{"compound": "rhombohedral NaLuAs2O6", "space_group": "R3", "method": "SevenNet-l3i5 (machine-learned potential)", "volume [Å³ per atom]": 13.8}
{"compound": "trigonal intermetallic BaCaZn2Cd2", "space_group": "P-3m1", "method": "BEEF-vdW", "volume [Å³ per atom]": 29.0}
{"compound": "MgSeS", "space_group": "Cm", "method": "HSE03", "volume [Å³ per atom]": 22.5}
{"compound": "MgSn5", "space_group": "P-6m2", "method": "r2SCAN+rVV10", "volume [Å³ per atom]": 25.7}
{"compound": "cubic intermetallic Ti5Rh3", "space_group": "Im-3m", "method": "r2SCAN", "volume [Å³ per atom]": 14.9}
{"compound": "tetragonal magnesium arsenide (MgAs2)", "space_group": "I4122", "method": "PBEsol+D3", "volume [Å³ per atom]": 23.0}
{"compound": "tetragonal intermetallic Nb6VZn", "space_group": "I4/mmm", "method": "PET-OMat-S (machine-learned potential)", "volume [Å³ per atom]": 17.4}
{"compound": "CdZn2S3", "space_group": "Cc", "method": "PBEsol", "volume [Å³ per atom]": 20.9}
{"compound": "trigonal Ga5Al3TeSe7", "space_group": "P3m1", "system": "-2.25% isotropic strain within the (0001) plane", "method": "HSE06+D3(BJ)", "volume [Å³ per atom]": 23.5}
{"compound": "hexagonal intermetallic BaAu2Cu3", "space_group": "P6/mmm", "method": "LDA", "volume [Å³ per atom]": 17.9}
{"compound": "tetragonal intermetallic RhSn2", "space_group": "I4/mcm", "system": "+3% isotropic strain within the (110) plane", "method": "WC", "volume [Å³ per atom]": 20.6, "experimental value": "unstrained RhSn2 (I4/mcm): volume 19.25 Å³/atom (diffraction)"}
{"compound": "tetragonal lithium oxide (Li2O)", "space_group": "P42/mnm", "system": "uniaxial [100] strain of +1.5%", "method": "PBEsol+D3(BJ)", "volume [Å³ per atom]": 8.9, "experimental value": "unstrained Li2O (Fm-3m): volume 8.19 Å³/atom (diffraction)"}
{"compound": "hexagonal Mo4ZnGeC2", "space_group": "P-6m2", "method": "r2SCAN", "volume [Å³ per atom]": 13.2}
{"compound": "tetragonal lithium silver indium sulfide (LiAgIn2S4)", "space_group": "I-4", "method": "HSE06", "volume [Å³ per atom]": 23.8}
{"compound": "cubic indium niobium oxide (InNbO4)", "space_group": "F-43m", "method": "optB88-vdW", "volume [Å³ per atom]": 30.3, "experimental value": "InNbO4 (P2/c): volume 11.96 Å³/atom (diffraction)"}
{"compound": "L10 MnPd", "space_group": "P4/mmm", "method": "PET-OMat-S (machine-learned potential)", "volume [Å³ per atom]": 15.2, "experimental value": "volume 14.84 Å³/atom (diffraction)"}
{"compound": "YGaH6", "space_group": "R-3m", "system": "+1% biaxial strain in the (0001) plane", "method": "HISS", "volume [Å³ per atom]": 8.7}
{"compound": "trigonal In5GaSb5As", "space_group": "P3m1", "method": "r2SCAN", "volume [Å³ per atom]": 33.0}
{"compound": "monoclinic ordered PbGe0.25Sn0.75", "space_group": "P2", "method": "BEEF-vdW", "volume [Å³ per atom]": 39.9}
{"compound": "MgZn3Se3Te", "space_group": "Amm2", "method": "PET-MAD-S 1.6 (machine-learned potential)", "volume [Å³ per atom]": 25.0}
{"compound": "rhombohedral Ga7P3N2Sb2", "space_group": "R3m", "method": "PBEsol", "volume [Å³ per atom]": 19.6}
{"compound": "monoclinic silver chromium indium oxide (Ag2CrInO4)", "space_group": "C2/m", "method": "PBEsol", "remark": "not the ground state", "volume [Å³ per atom]": 13.1}
{"compound": "rhombohedral As4Te3", "space_group": "R-3m", "method": "PET-OMAD-S (machine-learned potential)", "volume [Å³ per atom]": 24.9}
{"compound": "trigonal cadmium silver chloride (CdAgCl3)", "space_group": "P-31m", "method": "PBEsol", "volume [Å³ per atom]": 24.1}